Calculated properties

Task: estimate the Stillinger-Weber (force field) result for 8H-zinc(II) sulfide (under uniaxial strain of +4.5% in the [0001] direction, other dimensions fixed).
Answer: energy relative to the unstrained cell 12.71 meV/atom and uniaxial stress, positive in tension 4.800 GPa

Task: estimate the PBE+U result for tetragonal BaNi2B2O6 (I4/mcm).
Answer: magnetic moment 0.0 μB/atom

Q: What does optB86b-vdW give for InGa5As6 (P3m1) (remark: doubtful: it includes the strain energy of another functional's geometry)?
A: The formation energy is -0.3 eV/atom.

Q: What does GGA-PBEsol give for monoclinic InGa5As3Sb3 (Cm) ([100], [010] shear strain component = +6.75%)?
A: The mean distance to the nearest neighbour is 2.516 Å, the shortest distance from Ga to its first shell of neighbours is 2.441 Å and the longest distance from Ga to its first shell of neighbours is 2.682 Å.

Q: What does GGA-PBE give for orthorhombic AlTaO4 (aluminium tantalate) (Cmmm) (biaxially strained by +2% in the (100) plane)?
A: The longest distance from Al to its first shell of neighbours is 2.040 Å and the strain normal to the (100) plane is -0.352 %.

Q: What does GGA-PBE give for HoFe4Ge2 (P42/mnm)?
A: The volume is 14 Å³/atom.

Q: What does LDA give for HfTiGe2Si2 (C2)?
A: The density of states within about 0.2 eV of the Fermi level is 0.355 states/eV per atom.

Q: What does GGA-PBEsol give for monoclinic ordered PdNi3Ge0.5Si1.5 (Pm)?
A: The volume is 12 Å³/atom.

Task: estimate the GGA-PBE result for tetragonal CaTi2Sn2 (P4/nmm).
Answer: largest spin moment on one atom 0.863 μB

Q: What does CHGNet 0.3.0 (machine-learned potential) give for epsilon-FeSi-type nickel monosilicide (biaxially strained by +1.2% in the (001) plane)?
A: The energy relative to the unstrained cell is 1.196 meV/atom and the mean in-plane stress, positive in tension is 1.124 GPa.

Task: estimate the revPBE+D3(BJ) result for MgGeN2 (R3m).
Answer: bulk modulus 131 GPa

Experiment gives InSb (F-43m) a Poisson's ratio of 0.298 (isotropic average of measured elastic constants), a longitudinal speed of sound of 3.7 km/s and a transverse speed of sound of 1.91 km/s (293 K). Experiment gives InSb (sphalerite, F-43m) a Vickers hardness of 2.2 GPa (50 g load). Experiment gives InSb (zincblende, F-43m) a Debye temperature of 202.5 K (from elastic constants, referred to 0 K).
Q: What does GGA-PBEsol give for wurtzite indium(III) antimonide (P63mc)?
A: The elastic constant C44 is 16.26 GPa, the Poisson's ratio (Hill average) is 0.299, the Vickers hardness (empirical estimate) is 2.993 GPa, the longitudinal speed of sound in a polycrystal is 3.491 km/s, the transverse speed of sound in a polycrystal is 1.870 km/s and the elastic Debye temperature is 190.7 K.